NbKS2 (space group P63/mmc) by r²SCAN → volume 20.2 Å³ per atom [observed: volume = 19.65 Å³/atom (diffraction)]
Zn2MgO3 (space group I4/mmm), at a pressure of 3 GPa by PBEsol → volume 9.5 Å³ per atom
9R-ZnS by PBEsol → volume 19.2 Å³ per atom [observed: ZnS (16-layer polytype, P63mc): volume = 19.78 Å³/atom (diffraction)]
MgSr2Sb2 (space group Cmc21) by PBEsol → volume 33.0 Å³ per atom